Computed values

Calculations on zinc blende manganous sulfide with optB86b-vdW (remark: without LO-TO splitting) yield a highest zone-center phonon of 296 cm⁻¹. When MnS (rock salt, Fm-3m) is measured, the highest zone-centre phonon is 185 cm⁻¹ (infrared reflectance).

Calculations on zinc blende aluminium antimonide with vdW-DF2 (remark: without LO-TO splitting) yield a highest zone-center phonon of 286 cm⁻¹. In the lab, AlSb (F-43m) shows a highest zone-centre phonon of 319 cm⁻¹ (infrared reststrahlen reflectivity).